- GdYTi₂O₇ in Fd3̄m, random-alloy phase: DFT-r2SCAN volume 11.8 Å³/atom
- Ba₆Pd₂Cu intermetallic in C2/m: r²SCAN+rVV10 volume 44.7 Å³/atom
- YTi₀.₆₂₅Al₀.₃₇₅O₃ in Pnma, random-alloy phase: r²SCAN+U volume 11.1 Å³/atom
- CuSc₀.₇₃₃Ga₀.₂₆₇O₂ in R3̄m, random-alloy phase: DFT-r2SCAN volume 12.2 Å³/atom
- YPd₀.₂₃₈Ni₀.₇₆₂Al in P6̄2m, random-alloy phase: DFT-r2SCAN volume 18.5 Å³/atom
- CuBS1.25Se0.75 in I-42d, random alloy: DFT-r2SCAN volume 15.1 Å³/atom
- Bi₂Te₂Se₀.₆S₀.₄ in R3̄m, random-alloy phase: r²SCAN+rVV10 volume 32.5 Å³/atom
- Th₇Rh₃ intermetallic in P6₃mc: DFT-r2SCAN volume 27.3 Å³/atom [observed: volume = 27.40 Å³/atom (diffraction)]
- AgIn₀.₇₅Al₀.₂₅Te₂ in I4̄2d, random-alloy phase: r²SCAN+rVV10 volume 32.6 Å³/atom
- LiNb₀.₈₇₅Ta₀.₁₂₅O₃ in R3c, random-alloy phase: DFT-r2SCAN volume 10.6 Å³/atom
- lammerite (Cu₃(AsO₄)₂): DFT-r2SCAN volume 11.4 Å³/atom [observed: volume = 11.37 Å³/atom (diffraction)]
- Cd₀.₃₅₇Mg₀.₆₄₃SiAs₂ in I4̄2d, random-alloy phase: DFT-r2SCAN volume 23.6 Å³/atom
- lutetium chloride LuCl₃ in R3̄: r²SCAN+rVV10 volume 28.1 Å³/atom
- indium sulfide In₇S₁₀ in R32: r²SCAN+rVV10 volume 26.3 Å³/atom
- Ni₃Sb₄O₆F₆ in I4̄3m: r²SCAN+U volume 14.0 Å³/atom [observed: volume = 13.87 Å³/atom (293 K, diffraction)]
- copper iron sulfide CuFeS₂ in I4̄2d: DFT-r2SCAN volume 18.0 Å³/atom [observed: volume = 18.22 Å³/atom (diffraction)]
- Al1.875Lu0.125O3 in R-3c, random alloy: DFT-r2SCAN volume 8.8 Å³/atom
- LaCu₀.₇₅Pt₀.₂₅Ge₂ in Cmcm, random-alloy phase: DFT-r2SCAN volume 20.4 Å³/atom
- MoN2 in P63/mmc: DFT-r2SCAN volume 9.4 Å³/atom
- Mg₂.₆₂₅Sn₀.₃₇₅N₂ in Ia3̄, random-alloy phase: DFT-r2SCAN volume 13.0 Å³/atom
- Cd4Te3S in Pmm2: r²SCAN+rVV10 volume 31.9 Å³/atom
- Cu₂Cd₀.₇₅Mn₀.₂₅GeS₄ in Pmn2₁, random-alloy phase: DFT-r2SCAN volume 19.6 Å³/atom
- Nb₀.₇₅Ta₀.₂₅S₂ in P6₃/mmc, random-alloy phase: r²SCAN+rVV10 volume 19.5 Å³/atom
- tungsten oxide WO₃ in P4/nmm: DFT-r2SCAN volume 13.9 Å³/atom [observed: volume = 13.83 Å³/atom (diffraction)]